{"formula": "Mg(311)", "sg": "Fm3̄m, #225", "case": "5.4 Å slab", "xc": "r2SCAN", "remark": "doubtful", "N(E) within ~0.2 eV of E_F [states/eV per atom]": 0.680}
{"formula": "HfTi₂VO₈", "sg": "P2/m, #10", "case": "neutral Li interstitial, 24 atoms per supercell, pure elements as reference", "xc": "WC", "remark": "doubtful: it includes the strain energy of another functional's geometry", "defect formation energy [eV]": -2.16}
{"formula": "CaF2-type CoSi₂(110)", "case": "9.4 Å slab", "xc": "PBE", "remark": "doubtful: it includes the strain energy of another functional's geometry", "γ_surf [J/m2]": 1.71}
{"formula": "ZnWO₄(001)", "sg": "P2/c, #13", "case": "7.5 Å slab", "xc": "PBE", "electron affinity [eV]": 4.82}
{"formula": "Au₃Ag(010)", "sg": "C2/m, #12", "case": "8.6 Å slab", "xc": "PW91", "N(E) within ~0.2 eV of E_F [states/eV per atom]": 0.253}
{"formula": "Au₅CoSn₆", "sg": "P3̄m1, #164", "xc": "PBE", "N(E) within ~0.4 eV of E_F [states/eV per atom]": 0.435}
{"formula": "SrCa3O4", "sg": "R-3m", "case": "(11-20) surface, 6.9 Å film", "xc": "SevenNet-l3i5 (machine-learned potential)", "γ_surf [J/m2]": 1.25}
{"formula": "CdZn₂Te₃(100)", "sg": "I4̄m2, #119", "case": "8.8 Å slab", "xc": "HSE06@PBE", "ionization potential (IP) [eV]": 5.62}
{"formula": "ordered In₀.₅Al₀.₂₅Ga₀.₂₅As₀.₅Sb₀.₅", "sg": "Pm, #6", "xc": "PBE", "calculated VBM–CBM gap [eV]": 0.00}
{"formula": "Li₂AgIn₂", "sg": "R3m, #160", "case": "neutral vacant Li site (8-fold site), 35-atom simulation cell", "xc": "PBE", "N(E) within ~0.4 eV of E_F [states/eV per atom]": 0.254}
{"formula": "MoSeTe", "sg": "R3m, #160", "xc": "LDA", "K_0 [GPa]": 50}
{"formula": "C", "case": "substitutional Li impurity in a sheet, 1.39% Li substitution", "xc": "PBE", "remark": "doubtful", "workfunction [eV]": 3.85}
{"formula": "Ba₂ZrPbO₆", "sg": "Fm3̄m, #225", "xc": "PBEsol", "a [Å]": 8.451}
{"formula": "rutile WO₂", "observed": "WO2 (P21/c): volume = 11.09 Å³/atom (diffraction)", "xc": "PBE", "mean atomic volume [Å³/atom]": 11.2}
{"formula": "Al4PSbAs2", "sg": "Pm", "xc": "PBE+D3(BJ)", "orientationally averaged effective hole mass (harmonic average) [m₀]": 0.356, "Hill-averaged shear modulus G_H [GPa]": 39.81, "VRH Young's modulus [GPa]": 100.3, "maximum zone-centre vibrational frequency of the computational cell [cm-1]": 407.6, "ΔH_mix relative to Al₄PAs₃ (Pmm2) and Al₄PSb₃ (Pmm2) [meV per atom]": 17.42, "Poisson's ratio (Voigt–Reuss–Hill average)": 0.260}
{"formula": "HfTi₅N₆", "sg": "P2/m, #10", "case": "W substituting for Ti (site 3 of 3), 20% W substitution", "xc": "WC", "N(E) within ~0.4 eV of E_F [states/eV per atom]": 0.387}
{"formula": "TaWS₃Se", "sg": "P3m1, #156", "case": "Nb substituting for Ta, 25% Nb substitution", "xc": "PBE+D3(BJ)", "a [Å]": 3.255, "c-axis lattice parameter [Å]": 12.24, "avg. dopant–NN distance (6 neighbors) [Å]": 2.512, "relative variation of the volume per atom [%]": -0.044}
{"formula": "CaZn2Sb2", "sg": "P-3m1", "xc": "PBE", "remark": "doubtful: it includes the strain energy of another functional's geometry", "E_f [eV atom⁻¹]": -0.40}
{"formula": "NiCu", "sg": "P4/nmm", "case": "(001) surface, 14.1 Å film", "xc": "WC", "net magnetization [μB per atom]": 0.19}
{"formula": "ordered Al₀.₁₂₅In₀.₁₂₅Ga₀.₇₅P₀.₅As₀.₅", "sg": "P1, #1", "xc": "r2SCAN", "remark": "doubtful: it includes the strain energy of another functional's geometry", "ΔH_mix relative to InGa₃P₂As₂ (Cm) and AlGa₃P₂As₂ (Cm) [meV per atom]": 1.266}
{"formula": "ordered AgBiSe₁.₇₅S₀.₂₅", "sg": "R3m, #160", "case": "neutral antisite Se on the Bi sublattice (next to 1 S and 5 Se), 32-atom simulation cell", "xc": "PBEsol", "average nearest-neighbor outward relaxation at the defect site [Å]": -0.056, "maximum atomic displacement in the host lattice [Å]": 0.405}
{"formula": "Cd₂Sn₂GeO₈", "sg": "P1̄, #2", "case": "Cr substituting for Sn, 1 out of 4", "xc": "WC", "remark": "doubtful: it includes the strain energy of another functional's geometry", "ΔE_sub [eV]": -1.36}
{"formula": "CsSrCl₃", "sg": "P1, #1", "xc": "PBEsol", "remark": "doubtful: it includes the strain energy of another functional's geometry", "E_f [eV atom⁻¹]": -2.32}
{"formula": "ZrCoH₃(100)", "sg": "Cmcm, #63", "case": "7.1 Å slab", "xc": "PBE", "film thickness measured between the outermost atomic centers [Å]": 5.791, "shortest interatomic distance [Å]": 1.605}
{"formula": "PbCdTe₂(112̄0)", "sg": "R3̄m, #166", "case": "9.0 Å slab", "xc": "r²SCAN+rVV10", "calculated VBM–CBM gap [eV]": 0.82}
{"formula": "W₃Se₅S", "case": "sheet", "xc": "SCAN", "remark": "doubtful", "electron affinity [eV]": 3.44}
{"formula": "ordered BaHf₀.₅Zr₀.₅O₃", "sg": "P4/mmm, #123", "case": "Sr substituting for Ba, 1 out of 6", "xc": "PET-OMat-S (machine-learned potential)", "ΔE_sub [eV]": 0.09}
{"formula": "TiCrN₂", "sg": "P4/mmm, #123", "xc": "LDA", "remark": "doubtful: it includes the strain energy of another functional's geometry", "E_f [eV atom⁻¹]": -1.40}
{"formula": "CsCl-type ScAg(110)", "case": "7.3 Å slab", "xc": "PBE", "workfunction [eV]": 3.52}
{"formula": "AuNiPdSn(112̄0)", "sg": "P3m1, #156", "case": "6.0 Å slab", "xc": "PBEsol", "remark": "doubtful: the cells may differ in a second way, such as a distortion that only some of them made, so their differences needn't come from the stated change", "γ_surf [J/m2]": 1.12}
{"formula": "CuPdSn₈", "sg": "C222, #21", "xc": "PBEsol", "N(E) within ~0.4 eV of E_F [states/eV per atom]": 0.393, "ΔH_mix relative to CuSn₄ (Ccce) and PdSn₄ (Ccce) [meV per atom]": -2.388}
{"formula": "ordered ZnCl₁.₅Br₀.₅", "sg": "P3m1, #156", "xc": "PBE+D3(BJ)", "a [Å]": 3.608, "c-axis lattice parameter [Å]": 11.86, "crystal density [g/cm^3]": 3.939, "average distance from each atom to its closest neighbor [Å]": 2.501, "mean interatomic distance between zinc and its 6 nearest neighbouring atoms [Å]": 2.509}